Calculated properties

With DFT-PBEsol, we obtain for LaNiCuSi$_2$ in P4/nmm a density of states within about 0.2 eV of the Fermi level of 0.392 states/eV per atom.
With DFT-r2SCAN, we obtain for Cs$_3$OsS$_4$ in I4/mmm a density of states within about 0.2 eV of the Fermi level of 0.570 states/eV per atom, a spin polarisation near the Fermi level of 80.45 % and a largest spin moment on one atom of 0.802 μB.
With DFT (LDA), we obtain for LaPtPdIn in P6$_3$mc a density of states within about 0.2 eV of the Fermi level of 0.511 states/eV per atom.
With DFT-r2SCAN, we obtain for YGaPbSi in P4/mmm a density of states within about 0.2 eV of the Fermi level of 0.435 states/eV per atom.
Calculations on WIrO4 in Cmmm (+0.5% biaxial strain in the (100) plane) with DFT-PBEsol yield a density of states within about 0.2 eV of the Fermi level of 0.276 states/eV per atom, an energy relative to the unstrained cell of 0.943 meV/atom and a mean in-plane stress, positive in tension of 3.049 GPa.
Calculations on Co4N in Pm-3m (at 4 GPa) with DFT-PBEsol yield a density of states within about 0.2 eV of the Fermi level of 1.338 states/eV per atom, a spin polarisation near the Fermi level of -77.73 % and a largest spin moment on one atom of 1.890 μB. When Co4N (Pm-3m) is measured, the ordered moment is 1.43 μB (film, for Co, 300 K, XMCD).
With DFT-PBEsol, we obtain for Ag$_7$Sn$_2$ in P$\bar{3}$m1 a density of states within about 0.2 eV of the Fermi level of 0.241 states/eV per atom.
Calculations on YCo in P63/mmc with DFT-r2SCAN yield a density of states within about 0.2 eV of the Fermi level of 0.494 states/eV per atom, a mean Fermi velocity of 5.137 10⁵ m/s, a spin polarisation near the Fermi level of 9.65 % and a largest spin moment on one atom of 1.234 μB.
With DFT-HSE06, we obtain for Nb$_2$MoS$_4$Se$_2$ in P$\bar{6}$m2 a density of states within about 0.2 eV of the Fermi level of 0.446 states/eV per atom.
Calculations on CoTi$_3$Cu$_4$ in P4mm (on the lattice of CoNi3Cu4) with DFT-r2SCAN yield a density of states within about 0.2 eV of the Fermi level of 0.876 states/eV per atom.
Calculations on Pd5S in C2/m with optB86b-vdW yield a density of states within about 0.2 eV of the Fermi level of 0.820 states/eV per atom.
With BEEF-vdW, we obtain for NbCo$_8$ in I4/mmm a density of states within about 0.2 eV of the Fermi level of 1.137 states/eV per atom, a spin polarisation near the Fermi level of -66.58 % and a largest spin moment on one atom of 1.395 μB.
Calculations on SrNiMnGe$_2$ in I$\bar{4}$m2 with DFT-r2SCAN yield a density of states within about 0.2 eV of the Fermi level of 0.429 states/eV per atom, a spin polarisation near the Fermi level of 30.21 % and a largest spin moment on one atom of 3.471 μB.
Calculations on ReAgF6 in R-3 with DFT (LDA) yield a density of states within about 0.2 eV of the Fermi level of 0.830 states/eV per atom, a spin polarisation near the Fermi level of 100 % and a largest spin moment on one atom of 1.396 μB.
With DFT-HSE06, we obtain for L10 NiFe in P4/mmm (+3.38% shear strain between [100] and [001]) a density of states within about 0.2 eV of the Fermi level of 0.370 states/eV per atom, a spin polarisation near the Fermi level of -49.05 % and a largest spin moment on one atom of 3.038 μB. When unstrained Fe0.5Ni0.5 (alloy, Fm-3m) is measured, the ordered moment is 2.54 μB (single crystal, for Fe, 300 K, disordered, neutron scattering).
Calculations on A15 V$_3$Co (+2% biaxial strain in the (110) plane, other dimensions held) with HISS yield a density of states within about 0.2 eV of the Fermi level of 0.264 states/eV per atom, an energy relative to the unstrained cell of 16.91 meV/atom and a mean in-plane stress, positive in tension of 10.80 GPa.